First-principles data

cubic K2SnBr6 [Fm-3m] by vdW-DF-cx -> computed band gap 0.7 eV
diamond (carbon), ε_biax = -2% in the (001) plane by PBE+D3 -> computed band gap 4.0 eV; vs experiment: unstrained C (diamond, Fd-3m): band gap = 5.5 eV
TiPtSn [F-43m], keeping the TiPtGe lattice by PBE0 -> computed band gap 2.2 eV
GaB3N2P2 [Imm2] by GFN1-xTB (tight binding) -> computed band gap 0.8 eV